Crystal & Space group & Case & experiment & Theory & Remark & Result \\
\hline
FeTeS & Pmn21 & - & - & DFT-r2SCAN & - & B0 116 GPa \\
Ga3PAs2(100) slab & Imm2, #44 & d_slab = 7.9 Å & - & DFT-PBEsol & - & valence band maximum below the vacuum level 5.09 eV \\
Ta2VC3 & Immm, #71 & - & - & DFT-PBE & - & atomic volume 10.5 Å^3/atom \\
Fe2TaVO8 & Amm2, #38 & - & - & SCAN & doubtful: it includes the strain energy of another functional's geometry & energy relative to the composition-weighted average of FeVO4 and FeTaO4 in their Cmcm forms 6.378 meV/atom \\
ordered GeSe0.5S0.5 & Pmc2_1, #26 & - & - & PET-OMAD-S (machine-learned potential) & doubtful: it includes the strain energy of another functional's geometry & E_form -0.26 eV/atom \\
SrZn2Si2 & Imm2 & (010) surface, 8.9 Å film & - & DFT (LDA) & doubtful: it includes the strain energy of another functional's geometry & surface energy per unit area 0.83 J m⁻² \\
ordered Hf0.75Ti0.25O2 & C222, #21 & - & - & MACE-MPA-0 (machine-learned potential) & - & E_form -3.59 eV/atom \\
In4AlAsSb4 & Cm, #8 & substitutional mercury impurity at the indium site (Hg_In) (site 1 of 4), 1 of 12 replaced & - & DFT-PBEsol & - & energy of substitution 0.61 eV \\
Si3C & P-4m2 & O substituting for C, 1 in 8 & - & DFT-r2SCAN & - & energy of substitution -3.47 eV \\
PbSnSSe(11-20) slab & R3m, #160 & d_slab = 4.3 Å & - & DFT-PBE & - & surface energy per unit area 0.13 J m⁻² \\
ordered Si0.5Ge0.5(001) slab & Pmma, #51 & 11.2 Å thick hydrogen-passivated film & - & DFT-PBE & - & surface energy referenced to the bulk and molecular H2 0.680 J m⁻² \\
orthorhombic LaTaO4 & - & - & a = 3.931, b = 14.793, c = 5.618 Å (diffraction, on the paper's own axes) & DFT-PBE & - & a-axis lattice constant 3.974 Å; b-axis length 14.96 Å; c-axis length 5.668 Å; theoretical density 7.564 g/cm^3; nearest-neighbor distance averaged over all atoms 2.039 Å; smallest interatomic separation 1.924 Å \\
NiNb2S5 & Cmcm, #63 & - & - & PBE+D3(BJ) & - & a-axis lattice constant 3.351 Å; b-axis length 11.88 Å; c-axis length 15.03 Å; theoretical density 4.494 g/cm^3; nearest-neighbor distance averaged over all atoms 2.333 Å; avg. interlayer spacing 5.939 Å \\
WS2 & - & sheet & - & DFT-r2SCAN & - & conduction band minimum below the vacuum level 4.00 eV \\
MoV3O8 & Cm & - & - & DFT-HSE06 & - & calculated E_gap 0.00 eV \\
KNiPS4 & P4_2/mnm, #136 & substitutional barium impurity at the potassium site (Ba_K), 1 of 4 replaced & - & DFT-PBE & - & net magnetic moment of the simulation cell (spin only) 1 Bohr magnetons; maximum site-projected spin moment 0.284 Bohr magnetons \\
Bh-ordered CoPt(11-20) slab & - & d_slab = 6.7 Å & - & DFT-PBEsol & - & net magnetization 1.16 μ_B/atom \\
InGaAl2N4(11-20) slab & P3m1, #156 & d_slab = 6.5 Å & - & HSE06@PBE & - & calculated min. direct gap 2.448 eV \\
pyrite-type PdS2 & - & - & PdS2 (Pbca): volume = 18.99 Å³/atom (diffraction) & PET-OMat-S (machine-learned potential) & - & atomic volume 17.6 Å^3/atom \\
Sc2InN3 & C2/m, #12 & - & - & DFT-PBEsol & - & calculated E_gap 0.93 eV \\
CuNbO3 & R-3c & (11-20) surface, 10.3 Å film & - & DFT-PBEsol & - & valence band maximum below the vacuum level 5.63 eV \\
rocksalt SnSe(110) slab & Fm-3m, #225 & d_slab = 18.9 Å & SnSe (Pnma): work function = 3.9 eV & DFT-PBEsol & - & E_vac − EF 4.21 eV \\
CoSn2(101) slab & I4/mcm, #140 & d_slab = 10.2 Å & - & DFT (LDA) & - & density of states N(E) averaged over approximately EF ± 0.2 eV 0.746 states/eV per atom \\
Pb2HfZrO6 & R3m, #160 & neutral missing lead atom (v_Pb) (site 1 of 2), 30-site supercell, all Δμ = 0 relative to the elemental phases & - & DFT-PBEsol & - & formation energy 4.97 eV \\